Calculated properties

formula; space group; system; method; remark; result; observed
Hg2Te3Zn; C2; -; DFT-PBEsol; -; "min. Te–1NN distance 2.638 angstrom; maximum first-shell Te–neighbour separation r_max 3.080 angstrom"; -
CsCl-type CoFe; -; -; DFT-PBEsol; -; "ρ 8.662 g/cm3; average nearest-neighbor distance 2.427 angstrom; a 2.802 angstrom; shortest distance between cobalt and a neighbouring atom 2.427 angstrom"; density = 8.2 g/cm³ (wairauite), a = 2.85 Å (B2, 298 K)
AlAs3BIn; Cm; -; DFT-r2SCAN; -; "ρ 4.959 g/cm3; average nearest-neighbor distance 2.251 angstrom; a 12.95 angstrom; lattice constant b 3.846 angstrom; cell length c 5.632 angstrom; lattice angle β of the conventional cell 115.7 °"; -
WNbO4; Cmmm; +3% biaxial strain in the (001) plane; PET-MAD-S 1.6 (machine-learned potential); -; "total energy per atom referenced to zero strain 35.31 meV per atom; mean biaxial stress (tension positive) 15.85 GPa"; -
CsCuF6Fe; C2/c; -; DFT-r2SCAN; -; maximum spin magnetic moment on a single atom 4.240 Bohr magnetons; -
ordered AlAs0.5Sb0.5; R3m; -; PET-MAD-S 1.6 (machine-learned potential); -; frequency of the lowest Γ-point optical mode (negative values denote imaginary frequencies) 62.05 cm^-1; -
body-centered cubic Mo; -; -; DFT-r2SCAN; -; cell volume per atom 15.7 Å³ per atom; volume = 15.59 Å³/atom (diffraction)
ordered Mg0.75Zn0.25O; R-3m; under biaxial strain of -2.25% in the (10-10) plane, other dimensions fixed; rigid-ion Morse (force field); -; "total energy per atom referenced to zero strain 13.36 meV per atom; mean biaxial stress (tension positive) -10.72 GPa"; -
CdO6Sn2Zn; R3; +3.6% uniaxial strain parallel to [0001]; DFT-PBE; -; cell volume per atom 13.0 Å³ per atom; -
GaO3Ti; Pm-3m; -; MACE-MPA-0 (machine-learned potential); -; cell volume per atom 11.9 Å³ per atom; -
cubic O2Sn; Pa-3; -; PET-OMat-S (machine-learned potential); without LO-TO splitting; highest phonon wavenumber at q = 0 (without LO–TO splitting) 608 cm^-1; O2Sn (rutile, P42/mnm): highest zone-centre phonon = 777 cm⁻¹ (single crystal, B2g mode)
CeGe2Pd2; I4/mmm; pressure: 8 GPa; DFT-r2SCAN; doubtful; cell length c 10.06 angstrom; CeGe2Pd2 (ThCr2Si2-type tetragonal, I4/mmm) at ambient pressure: a = 4.341, c = 10.042 Å (x-ray powder diffraction)
ZnSiO3; Ibam; -0.75% uniaxial strain along [100]; HSE06@PBE; -; theoretical minimum direct band gap 5.599 eV; -
antiperovskite Sc3InN; Pm-3m; -; DFT-PBEsol; -; cell volume per atom 17.2 Å³ per atom; volume = 17.60 Å³/atom (diffraction)
AlCu2GaO4; P-3m1; -3% isotropic strain within the (0001) plane; DFT-PBE; doubtful; "mean biaxial stress (tension positive) -9.791 GPa; directionally averaged hole effective mass (harmonic mean) 1.793 m_e"; -
chalcopyrite P2SiZn; -; -; DFT-PBEsol; -; cell volume per atom 18.7 Å³ per atom; -
Ga2InSb3; Imm2; -; PET-OMat-S (machine-learned potential); without LO-TO splitting; highest phonon wavenumber at q = 0 (without LO–TO splitting) 201 cm^-1; -
GeO8Si2Sn; Imm2; -1% isotropic strain within the (010) plane; DFT-PBEsol; -; "a 6.103 angstrom; lattice constant b 6.337 angstrom; cell length c 5.691 angstrom; ρ 5.666 g/cm3; average nearest-neighbor distance 1.793 angstrom; min. O–1NN distance 1.736 angstrom"; -
CaF2-type NiSi2; -; -; DFT-PBEsol; -; cell volume per atom 13.0 Å³ per atom; volume = 13.17 Å³/atom (diffraction)
AlBa2OsS6; Fm-3m; -; MACE-MPA-0 (machine-learned potential); -; "G_VRH 18.35 GPa; Young's modulus E in the Hill approximation 50.77 GPa; c11 107.6 GPa; c12 55.27 GPa; c44 14.42 GPa; VRH Poisson's ratio 0.384"; -
naquite (FeSi); -; +0.5% isotropic strain within the (111) plane; CHGNet 0.3.0 (machine-learned potential); -; "total energy per atom referenced to zero strain 0.217 meV per atom; mean biaxial stress (tension positive) 0.528 GPa"; -
wurtzite Si0.5Ge0.5; -; +1.2% isotropic strain within the (11-20) plane; GFN1-xTB (tight binding); without LO-TO splitting; highest phonon wavenumber at q = 0 (without LO–TO splitting) 327 cm^-1; Si0.5Ge0.5 (diamond-type random alloy, Fd-3m): highest zone-centre phonon = 490 cm⁻¹ (film, 300 K, Raman scattering)
AgF2HLi2; P-3m1; -3% isotropic strain within the (0001) plane; DFT-PBEsol; -; cell volume per atom 9.5 Å³ per atom; -
GeHg2; Fm-3m; -; DFT-PBEsol; -; "ρ 11.03 g/cm3; average nearest-neighbor distance 2.851 angstrom; a 6.583 angstrom; average Hg-site bond length (4 nearest neighbors) 2.851 angstrom"; -